At the r2SCAN+D3(BJ) level, wurtzite gallium phosphide shows an atomic volume of 20.3 Å³ per atom. As measured, GaP (F-43m) has a volume of 20.24 Å³/atom (diffraction). At the DFT (LDA) level, CdIn₂GeO₆ (P6̄m2, no. 187) shows an atomic volume of 12.7 Å³ per atom. At the PET-OMat-S (machine-learned potential) level, tin disulfide (Fd3̄m, no. 227) shows an atomic volume of 24.2 Å³ per atom. According to DFT-r2SCAN, CaAgAs (P6₃/mmc, no. 194) (+3% [112̄0] uniaxial strain) has an atomic volume of 22.7 Å³ per atom. Experiment gives unstrained CaAgAs (P-62m) a volume of 21.32 Å³/atom (diffraction). According to DFT-PBEsol, Cr₃CN₂ (Immm, no. 71) has an atomic volume of 8.3 Å³ per atom. According to DFT (LDA), CdMgBr2I2 (Pmm2) has an atomic volume of 33.9 Å³ per atom. At the DFT-r2SCAN level, Hg3S2Se (Cm) shows an atomic volume of 27.3 Å³ per atom. At the PBE+D3(BJ) level, beta-indium monoselenide shows an atomic volume of 29.5 Å³ per atom. At the PET-OMat-S (machine-learned potential) level, ordered Al₁.₅Ga₀.₅O₃ (R3, no. 146) (+1% biaxial strain parallel to (0001)) shows an atomic volume of 9.2 Å³ per atom. According to DFT (LDA), rocksalt tin selenide (Fm3̄m, no. 225) has an atomic volume of 26.4 Å³ per atom. Experiment gives it a volume of 27.27 Å³/atom (diffraction). At the DFT-PBE level, MoMnB₄ (Pmmm, no. 47) shows an atomic volume of 8.3 Å³ per atom. At the PBE+U level, MgFeZn₈O₁₀ (P1, no. 1) shows an atomic volume of 12.5 Å³ per atom. According to PBE+D3(BJ), Na₅NF₂ (P4/mmm, no. 123) (external pressure of 12 GPa) has an atomic volume of 13.1 Å³ per atom. According to DFT-PBEsol, NbVO₄ (I4₁md, no. 109) has an atomic volume of 10.8 Å³ per atom. According to PET-MAD-S 1.6 (machine-learned potential), CuBiN₂ (I4̄2d, no. 122) has an atomic volume of 14.5 Å³ per atom. At the DFT-PBEsol level, strontium zirconate (Cmcm, no. 63) (-0.75% biaxial strain parallel to (001)) shows an atomic volume of 13.6 Å³ per atom. Measurements on unstrained SrZrO3 (Pnma) find a volume of 13.79 Å³/atom (diffraction). According to PET-MAD-S 1.6 (machine-learned potential), 24R-SiC (R3m) (+1.6% biaxial strain in the (10-10) plane) has an atomic volume of 10.6 Å³ per atom. Measurements on unstrained SiC (24-layer polytype, R3m) find a volume of 10.37 Å³/atom (diffraction). According to DFT-PBEsol, B1 zinc oxide has an atomic volume of 9.7 Å³ per atom. Experiment gives ZnO (P63mc) a volume of 11.80 Å³/atom (diffraction). At the MACE-MPA-0 (machine-learned potential) level, perovskite MgGeO3 (Pnma) (+3% uniaxial strain along [001]) shows an atomic volume of 9.7 Å³ per atom. Measurements on unstrained MgGeO3 (C2/c) find a volume of 10.88 Å³/atom (293 K, diffraction). According to GFN1-xTB (tight binding), In₆PAs₅ (Cm, no. 8) has an atomic volume of 27.8 Å³ per atom. At the r2SCAN+rVV10 level, SnSSe (C2/m) shows an atomic volume of 24.8 Å³ per atom. According to TPSS, rocksalt titanium nitride has an atomic volume of 9.6 Å³ per atom. Experimentally, it has a volume of 9.49 Å³/atom (diffraction). At the DFT (LDA) level, wurtzite InN (P63mc) shows an atomic volume of 15.3 Å³ per atom. Experimentally, it has a volume of 15.39 Å³/atom (diffraction). According to r2SCAN+D4, chalcopyrite magnesium silicon nitride (-3.6% biaxial strain parallel to (001)) has an atomic volume of 10.2 Å³ per atom.